Calculated properties

We ran vdW-DF-C09 on TiPtS4 [No. 10] (remark: doubtful: it includes the strain energy of another functional's geometry) and found that its formation energy is -0.98 eV/atom. When Ni3Cu3Al2 [No. 115] (biaxially strained by -1.5% in the (110) plane) is calculated with DFT (PBEsol), the strain normal to the (110) plane is 1.337 %. When CaMg2Bi2 [No. 164] (uniaxial [0001] strain of +3%, laterally clamped) is calculated with DFT (r2SCAN), the lowest optical phonon at the zone centre (negative if imaginary) is 56.22 cm⁻¹. When LaScCO [No. 160] is calculated with WC, the mean Fermi velocity is 2.348 10⁵ m/s. When Cu3Au-type PtCu3 is calculated with DFT (LDA) (remark: doubtful), the mean Fermi velocity is 6.331 10⁵ m/s. We ran vdW-DF on MgTaO3 [No. 221] and found that its formation energy is -2.55 eV/atom. When CoPtPd2Ni4 [P4mm] is calculated with EAM (force field), the bulk modulus is 188 GPa. We ran DFT (PBE) on PrCo10Pb3C [No. 42] and found that its lattice constant a is 11.98 Å, its lattice constant b is 12.04 Å and its lattice constant c is 12.23 Å. When Sn2GeSi5 [No. 6] is calculated with DFT (PBE), the lattice constant a is 5.821 Å, the lattice constant b is 4.090 Å, the lattice constant c is 8.178 Å, the density is 3.842 g/cm³, the mean distance to the nearest neighbour is 2.427 Å and the β of the conventional cell is 90.06 °. We ran HSE06@PBE on NaCl-type CsI and found that its theoretical band gap is 4.94 eV. In experiments on CsI (Pm-3m), the band gap is 6.37 eV. When HfNb2VO8 [No. 65] (uniaxial strain ε = -0.8% along [001]) is calculated with DFT (r2SCAN), the spin polarisation near the Fermi level is 81.24 % and the largest spin moment on one atom is 1.845 μB. When Pb3S2Te [No. 139] (uniaxial [001] strain of -1.5%, laterally clamped) is calculated with DFT (LDA), the mean distance to the nearest neighbour is 2.884 Å, the shortest distance from Pb to its first shell of neighbours is 2.835 Å and the longest distance from Pb to its first shell of neighbours is 3.104 Å. When FePtNi2 [No. 12] is calculated with LAK, the volume is 13.0 Å³/atom. When hexagonal La2O2S (biaxially strained by +1.5% in the (0001) plane) is calculated with RPBE, the volume is 20.9 Å³/atom. Experimentally, unstrained La2O2S (P-3m1) has a volume of 19.70 Å³/atom (diffraction). We ran DFT (PBEsol) on Sc2TaSbN4 [P-6m2] and found that its theoretical band gap is 0.00 eV. When HfZrNb2O8 [Pmm2] (at 7.5 GPa) is calculated with DFT (PBEsol), the lattice constant a is 3.519 Å, the lattice constant b is 3.513 Å, the lattice constant c is 9.956 Å, the density is 7.874 g/cm³, the mean distance to the nearest neighbour is 2.052 Å and the mean distance from the Nb site to its 4 nearest neighbours is 2.041 Å. When HfZrSi2 [No. 11] (biaxially strained by -0.5% in the (001) plane) is calculated with CHGNet 0.3.0 (machine-learned potential), the volume is 17.4 Å³/atom. When Mo3ReS8 [No. 44] (uniaxial strain ε = -1.5% along [100]) is calculated with PBE+D3(BJ), the density of states within about 0.4 eV of the Fermi level is 0.228 states/eV per atom, the energy relative to the unstrained cell is 2.293 meV/atom and the uniaxial stress, positive in tension is -2.923 GPa. When ScGa2AlO6 [Cm] (at 10 GPa) is calculated with hybrid DFT (HSE06), the theoretical smallest direct gap is 5.086 eV. When B2 LaMg [Pm-3m] (+1% biaxial strain in the (110) plane, other dimensions held) is calculated with PET-OMAD-S (machine-learned potential), the lowest optical phonon at the zone centre (negative if imaginary) is 183.8 cm⁻¹. We ran PET-MAD-S 1.6 (machine-learned potential) on Ca2PCl [P3m1] and found that its volume is 28.6 Å³/atom. When Ba2OsAlO6 [No. 225] is calculated with DFT (PBEsol) (remark: not the ground state), the bulk modulus is 173 GPa. When α-MgCl2 [R-3m] (+1.2% biaxial strain in the (0001) plane) is calculated with PBE+D3(BJ), the volume is 22.5 Å³/atom. In experiments on unstrained MgCl2 (R-3m), the volume is 21.88 Å³/atom (diffraction). When InN is calculated with DFT (LDA), the lowest optical phonon at the zone centre (negative if imaginary) is 85.19 cm⁻¹.